Task: estimate the r2SCAN+rVV10 result for B4N2AsP (space group Pm) (at 4.5 GPa).
Answer: density of states within about 0.2 eV of the Fermi energy 0.017 states/eV per atom

Task: estimate the HSE06+D3(BJ) result for orthorhombic Sb4Se3 (space group Pnma).
Answer: average electron effective mass 0.34 m₀

Q: What does r2SCAN+SOC give for orthorhombic Mg4SSeTe2 (space group Amm2)?
A: The mean atomic volume is 28.8 Å³ per atom.

Task: estimate the PET-MAD-S 1.6 (machine-learned potential) result for trigonal InGa2AlP4 (space group P3m1).
Answer: mean phonon thermal conductivity κph at a temperature of 300 K 39.16 W/(m K), phonon thermal conductivity perpendicular to the c-axis at 300 K 45.03 W/(m K), c-axis phonon thermal conductivity κph at T = 300 K 27.43 W/(m K) and average lattice thermal conductivity of the isotopically pure crystal at 300 K 40.07 W/(m K)

Q: What does BLYP give for cubic MoN2 (space group Fd-3m)?
A: The mean atomic volume is 26.4 Å³ per atom.

Task: estimate the DFT-HSE06 result for tetragonal Rb2TeBr5Cl (space group I4).
Answer: calculated band gap Eg 2.68 eV

Task: estimate the mBEEF result for orthorhombic YInS3 (space group Pnma).
Answer: mean atomic volume 22.4 Å³ per atom

Q: What does DFT-r2SCAN give for In2Al (space group I4/mcm)?
A: The ρ × λ parallel to the c axis is 8.869 10⁻¹⁶ Ω m².

Q: What does DFT-HSE06 give for LiAgB2Te4 (space group I-4)?
A: The softest optical mode frequency at q = 0 (negative if unstable) is 47.79 cm^-1.

Q: What does DFT-PBEsol give for tetragonal LiCu2BiS4 (space group I-42m)?
A: The softest optical mode frequency at q = 0 (negative if unstable) is 66.90 cm^-1.

Q: What does DFT-HSE06 give for trigonal VWP2 (space group P-3m1)?
A: The mean atomic volume is 13.5 Å³ per atom.

Q: What does PBEsol+DMFT give for CsCl-type CoZr (remark: not the ground state)?
A: The max. long-lived d moment (PM state) is 0.570 μ_B, the largest unscreened (instantaneous) d-shell local moment is 1.525 μ_B and the QP mass enhancement is 1.825.

Q: What does rVV10 give for rhombohedral RhPt (space group R-3m) (remark: doubtful)?
A: The relative energy E_rel (reference: P4/mmm structure) is 9.75 meV per atom.

Task: estimate the PBEsol+DMFT result for MnPt2 (space group Immm) (on the lattice of VPt2).
Answer: calculated band gap Eg 0.00 eV

Q: What does DFT-HSE06 give for In3P2As (space group P-3m1) (+1% uniaxial strain along [0001], other dimensions held)?
A: The density of states within about 0.2 eV of the Fermi energy is 0.362 states/eV per atom.

Q: What does DFT-PBEsol give for CsBeAs (space group C2/m)?
A: The elastic-constant Debye temperature TD is 192.7 K.

Task: estimate the HSE12s result for tetragonal MgY2SnN4 (space group I-42m).
Answer: bulk modulus B0 123 GPa

Task: estimate the DFT-PBEsol result for orthorhombic TaMoB2 (space group Amm2).
Answer: intrinsic resistivity at 300 K 14.2 uOhm cm

Task: estimate the PET-MAD-S 1.6 (machine-learned potential) result for tetragonal Ta4AlGe (space group I422).
Answer: mean atomic volume 16.8 Å³ per atom

Experimentally, Ga2Te5 (I4/m) has a smallest direct gap of 1.36 eV (film, optical absorption corrected for scattering).
Q: What does DFT-HSE06 give for tetragonal Ga2Te5 (space group I4/m) (-1.2% biaxial strain in the (001) plane)?
A: The calculated band gap Eg is 1.56 eV.

Q: What does MACE-MPA-0 (machine-learned potential) give for monoclinic ordered In0.5Ga0.5S (space group P2_1/m) (+0.8% biaxial strain in the (010) plane) (remark: without LO-TO splitting)?
A: The top zone-centre optical mode is 380 cm^-1.

Q: What does DD-r2SCANH give for Li2InGaSe4 (space group I-4)?
A: The calculated band gap Eg is 3.42 eV.

Q: What does PET-OMAD-S (machine-learned potential) give for CsRbSn2O3 (space group R-3m)?
A: The softest optical mode frequency at q = 0 (negative if unstable) is 45.23 cm^-1.

Task: estimate the DFT-PBEsol result for rhombohedral ZnSnP2 (space group R3m).
Answer: softest optical mode frequency at q = 0 (negative if unstable) 58.18 cm^-1